Compound; Symmetry; System; Theory; Result; measured
rhombohedral Bi3Ag5S7; R3m; -; DFT-PBE; net moment 0.00 μB/atom; -
hexagonal Fe3TlTe3; P6_3/m; -; r2SCAN+rVV10; energy of formation -0.11 eV/atom; -
Li3EuAg2; P6/mmm; -; DFT-PBE; net moment 1.22 μB/atom; -
NaCu3HfS4; P-43m; -; DFT-r2SCAN; "density 4.59 g/cm³; cohesive energy 4.35 eV/atom"; -
TeOF2; Pca21; -; r2SCAN+D4; net moment 0.00 μB/atom; -
KRuO3; P63/mmc; -; DFT-r2SCAN; net moment 0.00 μB/atom; -
MnFeNi2; P4/mmm; -; DFT-r2SCAN; net moment 2.08 μB/atom; -
orthorhombic sodium magnesium hydride (NaMgH3); Pnma; -; DFT-PBE; volume 11.2 Å³/atom; volume 11.38 Å³/atom (diffraction)
LaNiBi2; P4/nmm; -; DFT-r2SCAN; energy of formation -0.62 eV/atom; -
monoclinic ZrBrCl; P2_1/m; -; r2SCAN+rVV10; "density 4.78 g/cm³; energy above competing phases 42 meV/atom; cohesive energy 4.66 eV/atom"; -
tetragonal vanadium(IV) oxide (VO2); I4_1/amd; no spin; DFT-r2SCAN; energy of formation -2.49 eV/atom; V2O4 (P21/c): formation enthalpy -342 kcal/mol (298 K)
tetragonal MnZrAs; P4/nmm; -; DFT-r2SCAN; "density 7.54 g/cm³; cohesive energy 4.77 eV/atom; states at Fermi level 0.537 per eV per atom"; -
KCrPO4; Fdd2; -; r2SCAN+U+rVV10; volume 12.4 Å³/atom; -
tetragonal potassium hexachlorotantalate(V) (KTaCl6); P4/n; -; r2SCAN+rVV10; net moment 0.00 μB/atom; -
GdPdAuIn; P4/nmm; -; DFT-r2SCAN; "largest atomic moment 7.08 μB; magnetisation 1.04 T; size of the spin polarisation at Fermi level 10 %; lead of parallel spins over the best other order 6 meV per magnetic atom"; -
Hf4O5S3; R3; -; G0W0@r2SCAN; "least direct gap by G0W0 from r2SCAN 5.07 eV; excess of the least direct gap over the band gap by G0W0 from r2SCAN 0.43 eV"; -